Simulation summary

Cs2SnCl4Br2 in No. 139 was studied in DFT-PBEsol (remark: doubtful), where its hole mass (harmonic mean over directions) equals 1.315 m_e. L12 TaRh3 in Pm-3m was studied in HISS+SOC, where its density of states within about 0.2 eV of the Fermi level equals 0.291 states/eV per atom and its mean Fermi velocity equals 7.465 10⁵ m/s. Cu2AgAl3 in No. 123 was studied in DFT-PBEsol (remark: doubtful), where its Drude plasma energy (along c) equals 7.957 eV and its resistivity times mean free path, ρλ (along c) equals 7.751 10⁻¹⁶ Ω m². Cd3Mn3Se4Te2 in No. 156 was studied in r²SCAN+rVV10 (remark: not the ground state), where its net moment equals 1.2 μB/atom. Within revTPSS, Cu2ZnBr4 in P-42m is found to have a theoretical smallest direct gap of 1.255 eV. Within AM05, LiTiRhSi in F-43m is found to have a bulk modulus of 167 GPa. Within WC, Ca2RuIrGaSi in No. 25 (remark: doubtful: it includes the strain energy of another functional's geometry) is found to have an energy of formation of -0.6 eV/atom. Within DFT-PBEsol, CSi2 in No. 12 is found to have a volume of 13 Å³/atom. Rb2Ca2SbBi in No. 99 was studied in PBEsol+D3(BJ), where its volume equals 38 Å³/atom. BN in No. 42 ((010) in-plane biaxial strain of -2%) was studied in rev-vdW-DF2, where its volume equals 9 Å³/atom. As measured, unstrained BN (F-43m) has a volume of 5.91 Å³/atom (diffraction). Within DFT-r2SCAN, In4P3N in No. 8 is found to have an energy of formation of -0.2 eV/atom. Within PET-OMat-S (machine-learned potential), Y2ZnPt3 in R-3m is found to have a lowest optical phonon at the zone centre (negative if imaginary) of 43.32 cm⁻¹. MgSn2S3 in No. 139 was studied in PET-OMAD-S (machine-learned potential) (remark: without LO-TO splitting), where its top optical phonon equals 320 cm-1. NbCr2 in No. 141 was studied in DFT-HSE06, where its density of states within about 0.4 eV of the Fermi level equals 0.675 states/eV per atom and its highest zone-centre vibration of the computed cell equals 414.1 cm⁻¹. Ti4InMgC2 in P-6m2 was studied in DFT (LDA) (remark: doubtful: it includes the strain energy of another functional's geometry), where its energy of formation equals -0.6 eV/atom. Within DFT (LDA), CdAl2SeTe3 in No. 1 is found to have a hole mass (harmonic mean over directions) of 0.312 m_e. TaAu2Cu in P4/mmm was studied in DFT-HSE06, where its volume equals 16 Å³/atom. RbNaZn2P2 in P4mm was studied in PET-OMat-S (machine-learned potential), where its energy of formation equals -0.4 eV/atom. Ba2SrCa in No. 65 was studied in OFR2, where its theoretical band gap equals 0.0 eV. Ti3ZnCo2 in No. 123 was studied in BLYP (remark: doubtful: it includes the strain energy of another functional's geometry), where its energy of formation equals -0.3 eV/atom. Within DFT-PBEsol, Rb4ZnSb2 in No. 166 is found to have an energy of formation of -0.4 eV/atom. Within DFT-PBEsol, LaIn2 in No. 74 (remark: doubtful: the average over energy may be far from the value at the Fermi level itself, and can even change the other way) is found to have a density of states within about 0.4 eV of the Fermi level of 0.669 states/eV per atom. Within vdW-DF-cx, Ni5BiTe2 in No. 139 (remark: doubtful: it includes the strain energy of another functional's geometry) is found to have an energy of formation of -0.1 eV/atom. Pb2CdS2Se in No. 164 was studied in DFT (LDA), where its mean electron mass equals 0.24 m_e.